Simulation summary

| Crystal | Space group | System | Functional | Result | experimental value |
|---|---|---|---|---|---|
| Cd₄HgSSe₄ | R3m | at 6 GPa | DFT-PBEsol | a-axis lattice constant 4.152 angstrom; length of lattice vector c 50.80 angstrom; crystal density 6.558 g/cc; mean distance to the closest neighbouring atom 2.530 angstrom; distance from selenium to the closest atom in its first coordination shell 2.552 angstrom; longest Se bond length in the first coordination shell 2.569 angstrom | - |
| Gd₃Rh₂Ga₂ | Pbcm | - | PBE+U | a-axis lattice constant 5.634 angstrom; cell parameter along the b axis 7.888 angstrom; length of lattice vector c 13.75 angstrom | - |
| MgHg₄Te₅ | I4̄m2 | - | DFT-PBEsol | a-axis lattice constant 4.612 angstrom; length of lattice vector c 32.30 angstrom; crystal density 7.078 g/cc; mean distance to the closest neighbouring atom 2.811 angstrom; distance from magnesium to the closest atom in its first coordination shell 2.789 angstrom; longest Mg bond length in the first coordination shell 2.789 angstrom | - |
| Hf₄SnGeSi₂O₁₆ | P4̄m2 | +0.75% (001) biaxial strain | DFT-PBE | a-axis lattice constant 6.757 angstrom; length of lattice vector c 6.267 angstrom; crystal density 7.066 g/cc; mean distance to the closest neighbouring atom 1.813 angstrom; distance from silicon to the closest atom in its first coordination shell 1.651 angstrom; longest Si bond length in the first coordination shell 1.659 angstrom | - |
| VW3Ge2Si6 | Cm | - | DFT-PBEsol | a-axis lattice constant 7.895 angstrom; cell parameter along the b axis 4.544 angstrom; length of lattice vector c 9.085 angstrom; crystal density 9.336 g/cc; mean distance to the closest neighbouring atom 2.586 angstrom; ∠(a, c) of the conventional cell 90.05 deg | - |
| SrCa₂Fe₆O₁₂ | P6̄ | - | PBE+U | a-axis lattice constant 9.417 angstrom; length of lattice vector c 3.077 angstrom | - |
| Y₄MgZnSe₈ | F4̄3m | at 1 GPa | DFT-PBE | a-axis lattice constant 11.54 angstrom; crystal density 4.660 g/cc; mean distance to the closest neighbouring atom 2.635 angstrom; distance from magnesium to the closest atom in its first coordination shell 2.581 angstrom; longest Mg bond length in the first coordination shell 2.581 angstrom; dilatation ΔV/V -1.793 % | - |
| BaCaZr₂O₆ | Fm3̄m | - | DFT-r2SCAN | a-axis lattice constant 8.321 angstrom; crystal density 5.255 g/cc; mean distance to the closest neighbouring atom 2.253 angstrom | - |
| HgZnSeTe | P2 | - | DFT-PBEsol | a-axis lattice constant 7.320 angstrom; cell parameter along the b axis 4.283 angstrom; length of lattice vector c 9.616 angstrom; crystal density 7.809 g/cc; mean distance to the closest neighbouring atom 2.551 angstrom; ∠(a, c) of the conventional cell 90.40 deg | - |
| NaCl-type lithium hydride | - | - | DFT-PBEsol | a-axis lattice constant 3.973 angstrom; crystal density 0.842 g/cc; mean distance to the closest neighbouring atom 1.986 angstrom; distance from hydrogen to the closest atom in its first coordination shell 1.986 angstrom; longest H bond length in the first coordination shell 1.986 angstrom | a = 4.083 Å (rock-salt, 298 K, natural lithium, x-ray diffraction), density = 0.78 g/cm³ (cubic, 298 K) |
| AgCu₂Sn | R3̄m | at 3 GPa | DFT-r2SCAN | a-axis lattice constant 4.438 angstrom; length of lattice vector c 21.68 angstrom; crystal density 9.528 g/cc; mean distance to the closest neighbouring atom 2.648 angstrom; distance from tin to the closest atom in its first coordination shell 2.627 angstrom; longest Sn bond length in the first coordination shell 3.257 angstrom | - |
| CsLiH4SO5 | Cm | +3% biaxial strain in the (001) plane | DFT-PBE | a-axis lattice constant 12.51 angstrom; cell parameter along the b axis 5.921 angstrom; length of lattice vector c 4.711 angstrom; crystal density 2.580 g/cc; mean distance to the closest neighbouring atom 1.448 angstrom; distance from lithium to the closest atom in its first coordination shell 1.967 angstrom | CsLiH4SO5 (Cm): a = 11.927, b = 5.67, c = 4.828 Å (diffraction structure determination, on the paper's own axes) |
| HfSn₂S₆ | C2/m | at 4.5 GPa | PBE+D3(BJ) | a-axis lattice constant 12.46 angstrom; cell parameter along the b axis 3.583 angstrom; length of lattice vector c 8.346 angstrom; crystal density 5.535 g/cc; mean distance to the closest neighbouring atom 2.534 angstrom; distance from sulfur to the closest atom in its first coordination shell 2.519 angstrom | - |
| KInP₂S₇ | C2 | -0.75% (001) biaxial strain | DFT-PBEsol | a-axis lattice constant 8.694 angstrom; cell parameter along the b axis 9.902 angstrom; length of lattice vector c 6.356 angstrom; crystal density 2.710 g/cc; mean distance to the closest neighbouring atom 2.202 angstrom; distance from potassium to the closest atom in its first coordination shell 3.324 angstrom | KInP2S7 (C2): a = 8.751, b = 9.969 Å (X-ray diffraction, on the paper's own axes); unstrained KInP2S7 (phase not stated): density = 2.686 g/cm³ (single crystal, calculated from X-ray cell) |
| In2PI | P3m1 | -0.8% biaxial strain in the (0001) plane | PBE+D3(BJ) | a-axis lattice constant 4.059 angstrom; length of lattice vector c 23.86 angstrom; crystal density 5.672 g/cc; mean distance to the closest neighbouring atom 2.854 angstrom; distance from iodine to the closest atom in its first coordination shell 3.063 angstrom; longest I bond length in the first coordination shell 3.168 angstrom | - |
| K2BaSi4 | Ima2 | - | DFT-PBE | a-axis lattice constant 10.03 angstrom; cell parameter along the b axis 19.20 angstrom; length of lattice vector c 8.975 angstrom; crystal density 2.520 g/cc; mean distance to the closest neighbouring atom 2.805 angstrom; distance from silicon to the closest atom in its first coordination shell 2.405 angstrom | - |